Computed values

r2SCAN predicts that NaYS2 (space group R-3m) has a V/N of 23 Å³/atom. As measured, it has a volume of 22.49 Å³/atom (302 K, diffraction).
r2SCAN predicts that Hf2RhCu (space group P4/mmm) has a V/N of 17 Å³/atom.
HSE06 gives Mg2Y2LuIn (space group #164) (-1.5% biaxial strain in the (0001) plane) a V/N of 26 Å³/atom.
vdW-DF2 gives RbLiNa2SeS (space group #44) a V/N of 28 Å³/atom.